crystal & space group & case & method & remark & result & measured \\
\hline
cuprite-type Ag$_2$O(111) & - & 10.9 Å thick film & HSE06 & - & calculated bandgap 1.45 eV & bulk Ag2O (Pn-3m): band gap 1.2 eV (300 K) \\
hexagonal AgSc$_2$GeN$_4$ & P$\bar{6}$m2 & In$_{Sc}$, 1 out of 8 & PBEsol & doubtful & electronic DOS in a window of about ±0.4 eV centered on the Fermi energy 0.221 states/eV per atom & - \\
orthorhombic Mo$_2$Ta(100) & Fmmm & 9.5 Å thick film & r²SCAN+SOC & - & electronic DOS in a window of about ±0.2 eV centered on the Fermi energy 0.941 states/eV per atom & - \\
orthorhombic FeCsSe$_2$ & Immm & neutral V$_{Cs}$, calculated in a cell of 32 atoms & LDA & - & electronic DOS in a window of about ±0.4 eV centered on the Fermi energy 0.673 states/eV per atom; net spin magnetisation per cell 21.28 Bohr magnetons; largest single-site spin moment (m$_{max}$) 2.272 Bohr magnetons & - \\
Ge3N4 & I-43d & In substituting for Ge, 8.33% In & PBEsol & - & a-axis lattice constant 6.883 Å; average bond length at the dopant site (4 nearest neighbors) 2.074 Å; ΔV$_{atom}$/V$_{atom}$ 3.199 % & - \\
NbPt2 & Immm & - & PBEsol & - & a-axis lattice constant 2.787 Å; b lattice parameter 3.951 Å; cell length c 8.452 Å; theoretical density 17.23 g cm⁻³; ⟨d$_{NN}$⟩ 2.783 Å; shortest nearest-neighbor distance 2.780 Å & a = 2.801, b = 3.951, c = 8.459 Å (diffraction, on the paper's own axes) \\
TiSSe & - & P$_{Se}$ in a sheet, 1 out of 12 & PET-OMat-S (machine-learned potential) & - & substitutional energy 1.49 eV & - \\
trigonal Ga$_4$CaBaP$_4$(11$\bar{2}$0) & P$\bar{3}$m1 & 3.9 Å thick film & revPBE & - & IP 2.92 eV & - \\
Si3Ge & P3m1 & - & Tersoff (force field) & - & mixing energy relative to Si and Ge in the P63/mmc structure 6.658 meV/atom & - \\
monoclinic WTaGe$_2$Si$_2$ & Cm & - & r2SCAN & - & formation energy per atom -0.16 eV/atom & - \\
CoSbS & P213 & (001) surface, 11.7 Å film & revPBE & - & conduction band minimum below the vacuum level 4.21 eV & - \\
monoclinic AlMoB & C2/c & - & r2SCAN & - & electronic DOS in a window of about ±0.4 eV centered on the Fermi energy 0.210 states/eV per atom & - \\
In$_5$Mg & - & film with its surfaces parallel to the (10$\bar{1}$0) planes, ~10 Å thick ({11-20} of the parent hexagonal lattice), outermost In replaced by Cd & LDA & doubtful & electronic DOS in a window of about ±0.2 eV centered on the Fermi energy 0.462 states/eV per atom & - \\
chalcopyrite ZnSiAs$_2$ & I$\bar{4}$2d & neutral V$_{As}$, 32-atom supercell, referenced to the pure elements & PBEsol+D3(BJ) & doubtful: it includes the strain energy of another functional's geometry & energy of formation 2.91 eV & - \\
trigonal ZnMgO$_2$(11$\bar{2}$0) & P3m1 & 8.2 Å thick film & HSE06@PBE & - & conduction band minimum below the vacuum level 3.42 eV & - \\
rhombohedral NbSSe & R3m & - & PBE+D3(BJ) & - & V/N 19.6 Å3/atom & - \\
α-SnS(110) & - & 7.6 Å thick film & LAK & - & IP 5.28 eV & SnS (Pnma): ionisation energy 4.71 eV (single crystal, 300 K, XPS) \\
triclinic NiCo$_3$Si$_8$ & P$\bar{1}$ & Ga$_{Si}$ (next to 2 Co and 2 Ni), 1 out of 24 & LDA & doubtful: it includes the strain energy of another functional's geometry & substitutional energy 0.49 eV & - \\
Pt$_2$SnHfS$_8$ & - & nanosheet & r2SCAN & - & IP 6.56 eV & - \\
monoclinic Sn$_3$Ge$_3$SeS$_2$Te$_3$(010) & Cm & 6.2 Å thick film & HSE06@PBE & - & calculated E$_g$^dir 0.939 eV & - \\
monoclinic Ga$_2$Al$_2$CO$_4$ & Cc & - & PBEsol & - & formation energy per atom -1.88 eV/atom & - \\
tetragonal TiBrCl & P4/nmm & - & PBEsol & - & magnetization M 0.67 μ_B/atom & - \\
sinoite (Si$_2$N$_2$O) & - & F$_{O}$, 1 out of 6 & PBE & - & net spin magnetisation per cell 1 Bohr magnetons; largest single-site spin moment (m$_{max}$) 0.151 Bohr magnetons & - \\
monoclinic Ge$_4$SnSiN$_8$ & Pm & - & PET-OMAD-S (machine-learned potential) & - & G$_{Hill}$ 67.59 GPa; VRH Young's modulus 175.1 GPa; highest Γ-point phonon frequency of the simulation cell 930.7 cm-1; Ge$_2$SiN$_4$–Ge$_2$SnN$_4$ mixing energy (Pm endmembers as reference) 30.15 meV/atom & - \\
rhombohedral Al$_2$B$_3$N$_5$ & R3m & neutral V$_{Al}$ (site 2 of 2), 40-atom supercell, referenced to the pure elements & MACE-MPA-0 (machine-learned potential) & - & energy of formation 5.55 eV & - \\
CoNiSi4 & C2/m & (100) surface, 18.5 Å film & PBEsol & - & surface energy σ 1.50 J/m2 & - \\
Mg3Cd2Zn3S8 & Cmm2 & - & PBEsol & - & hole effective mass (harmonic mean over directions) 0.493 m_e & - \\
stishovite (SiO$_2$) & - & P$_{O}$, biaxial ε$_∥$ = +1% on (001), doping level 1/16 & PBE+rVV10L & - & net spin magnetisation per cell 1 Bohr magnetons; largest single-site spin moment (m$_{max}$) 0.403 Bohr magnetons & - \\
Li2ScBiS4 & C2/m & (010) surface, 5.7 Å film & PBE & - & ⟨d$_{NN}$⟩ 2.472 Å; slab thickness between the outermost nuclei 4.080 Å; shortest nearest-neighbor distance 2.350 Å & - \\
tetragonal ZrHfSe$_4$(100) & I$\bar{4}$m2 & 10.5 Å thick film & MACE-MPA-0 (machine-learned potential) & - & surface energy σ 0.11 J/m2 & - \\
wurtzite CdS & - & As$_{S}$, -0.8% equibiaxial strain parallel to (0001), As doping level 25% & r2SCAN & doubtful & net spin magnetisation per cell 0.190 Bohr magnetons; largest single-site spin moment (m$_{max}$) 0.069 Bohr magnetons & - \\
trigonal MoWNb & P3m1 & neutral Mo$_{Nb}$, 27-atom supercell, referenced to the pure elements & MACE-MPA-0 (machine-learned potential) & - & energy of formation -0.05 eV & - \\